First-principles data

crystal & symmetry & system & measured & method & result \\
\hline
As1 In2 N1 & P3m1 & -1.5% biaxial strain parallel to (10-10) & - & PBE & electronic DOS in a window of about ±0.2 eV centered on the Fermi energy 0.179 states/eV per atom \\
3R-MoS2 & - & +0.75% biaxial strain parallel to (0001) & unstrained MoS2 (R3m): volume 17.68 Å³/atom (diffraction) & MACE-MPA-0+D3(BJ) (machine-learned potential) & V/N 17.7 Å^3/atom \\
Fe4 Sb2 Zr3 & P-62m & 6 GPa & - & PBEsol & electronic DOS in a window of about ±0.2 eV centered on the Fermi energy 0.792 states/eV per atom \\
ilmenite-type MgSnO3 & - & - & - & PET-MAD-S 1.6 (machine-learned potential) & V/N 11.3 Å^3/atom \\